When LiICl2 in P63/mmc is calculated with GGA-PBEsol, the volume is 26.4 Å³ per atom.

When α-oxygen (O) (at p = 4.5 GPa) is calculated with PBEsol+D3(BJ), the calculated band gap is 0.95 eV.

We ran r²SCAN on rhombohedral Ga7P3As4 in R3m, rhombohedral and found that its calculated band gap is 1.28 eV.

We ran r²SCAN on monoclinic CaLaLiS3 in C2/m, monoclinic and found that its mean electron mass is 0.48 electron masses.

When K2BiO3F in I4mm (on the lattice of K2NbO3F) is calculated with HSE06, the calculated band gap is 1.56 eV.

When rhombohedral Sr2Au3Ge in R-3m, rhombohedral ((0001) in-plane biaxial strain of -0.75%) is calculated with HISS (remark: without LO-TO splitting), the top optical phonon is 150 cm⁻¹.

When MgAgAl in Imma is calculated with EAM (force field), the highest zone-centre vibration of the computed cell is 349.2 cm⁻¹.

We ran WC on AgAuIn4 in P4/mmm and found that its density of states within about 0.2 eV of the Fermi level is 0.379 states/eV per atom.

When tetragonal AuCuIn4 in P4/mmm, tetragonal is calculated with r²SCAN, the lattice constant a is 4.531 Å, the lattice constant c is 6.508 Å, the density is 8.944 g/cm³, the mean distance to the nearest neighbour is 2.759 Å, the shortest distance from Au to its first shell of neighbours is 2.837 Å and the longest distance from Au to its first shell of neighbours is 2.837 Å.

When orthorhombic nickel germanide in Pmmn, orthorhombic is calculated with r²SCAN, the density of states within about 0.2 eV of the Fermi level is 0.301 states/eV per atom, the mean Fermi velocity is 5.014 10⁵ m/s, the Drude plasma energy (mean over directions) is 4.579 eV and the resistivity times mean free path, ρλ (mean over directions) is 14.65 10⁻¹⁶ Ω m².

We ran RS-DDH on rhombohedral strontium hexafluoroplumbate in R-3m, rhombohedral and found that its calculated band gap is 7.47 eV.

When chalcopyrite zinc germanium arsenide in I-42d, tetragonal is calculated with PBEsol+D3(BJ), the volume is 21.8 Å³ per atom. When ZnGeAs2 (I-42d) is measured, the volume is 22.40 Å³/atom (diffraction).

When HgZnSe2 in Cm (at 4 GPa) is calculated with Stillinger-Weber (force field) (remark: without LO-TO splitting), the top optical phonon is 338 cm⁻¹.

When BAl3P2As2 in Pmm2 is calculated with GGA-PBEsol, the lowest optical phonon at the zone centre (negative if imaginary) is 70.69 cm⁻¹.

When BaAg2As2 in I4/mmm is calculated with r2SCAN+SOC, the calculated band gap is 0.00 eV.

When trigonal Cs3F2I in P-3m1, trigonal is calculated with SevenNet-0 (machine-learned potential), the energy of formation is -2.27 eV per atom.

When monoclinic ordered ZnS0.25Se0.25Te0.5 in Cm, monoclinic (-3% strain applied along the [010] axis) is calculated with GGA-PBEsol (remark: without LO-TO splitting), the top optical phonon is 301 cm⁻¹.

We ran MS-B86bl on rhombohedral ordered Mg0.25Hg0.75Se0.25Te0.75 in R3m, rhombohedral (remark: doubtful: the gap is so narrow that the bands may be crossed or inverted) and found that its calculated band gap is 0.07 eV.

We ran HSE06 on Nb3MoW in Cmcm and found that its energy of formation is -0.08 eV per atom.

When half-Heusler TiCoAs (at p = 4 GPa) is calculated with HSE06, the calculated smallest direct gap is 2.758 eV.

When Rb2SeCl6 in Fm-3m is calculated with DD-PBE0, the calculated band gap is 4.22 eV.

When trigonal GaSiIO6 in P312, trigonal is calculated with GGA-PBEsol, the mean electron mass is 0.50 electron masses.

We ran vdW-DF3-opt2 on trigonal In5AlAs3P3 in P3m1, trigonal and found that its volume is 26.4 Å³ per atom.

When orthorhombic ScGe2NbO6 in Amm2, orthorhombic is calculated with HSE06, the calculated band gap is 4.03 eV.

We ran GGA-PBEsol on trigonal Al6NP4As in P3m1, trigonal and found that its calculated smallest direct gap is 0.217 eV.

We ran PET-MAD-S 1.6 (machine-learned potential) on cubic silver thiophosphate in P-43m, cubic ((111) in-plane biaxial strain of +1.5%) (remark: without LO-TO splitting) and found that its top optical phonon is 468 cm⁻¹.

When trigonal AuAl3P4 in P3m1, trigonal is calculated with rSCAN (remark: doubtful: it includes the strain energy of another functional's geometry), the energy of formation is -0.45 eV per atom.

We ran MS2 on rhombohedral LaPdNiZn in R3m, rhombohedral (remark: doubtful: it includes the strain energy of another functional's geometry) and found that its energy of formation is -0.48 eV per atom.

When orthorhombic TaZr2Mn in Immm, orthorhombic (at the lattice parameters of TaNb2Mn) is calculated with TM, the calculated band gap is 0.00 eV.

We ran HSE06 on orthorhombic Mn4Zn3GaPb4 in Amm2, orthorhombic (remark: not the ground state) and found that its calculated band gap is 0.00 eV.

We ran r²SCAN on tetragonal ZrNi2Si2 in I4/mmm, tetragonal ((001) in-plane biaxial strain of -1.2%) (remark: without LO-TO splitting) and found that its top optical phonon is 497 cm⁻¹.

We ran HSE06 on triclinic ordered ScAl0.25In0.75O3 in P-1, triclinic and found that its density is 5.490 g/cm³, its mean distance to the nearest neighbour is 2.008 Å, its lattice constant a is 5.146 Å, its lattice constant b is 5.439 Å, its lattice constant c is 8.036 Å and its mean distance from Al to its 6 nearest neighbours is 1.942 Å.